Simulation summary

| formula | experimental value | functional | longitudinal acoustic velocity (polycrystalline average) [km s⁻¹] | polycrystalline transverse sound velocity [km s⁻¹] | ΘD (elastic) [K] |
|---|---|---|---|---|---|
| villiaumite (sodium fluoride) | longitudinal speed of sound 5.66 km/s (cubic, single crystal, 298 K), transverse speed of sound 3.34 km/s (rock salt, polycrystal), Debye temperature 492 K (from elastic constants at 4.2 K) | rev-vdW-DF2 | 5.542 | 3.408 | 481.8 |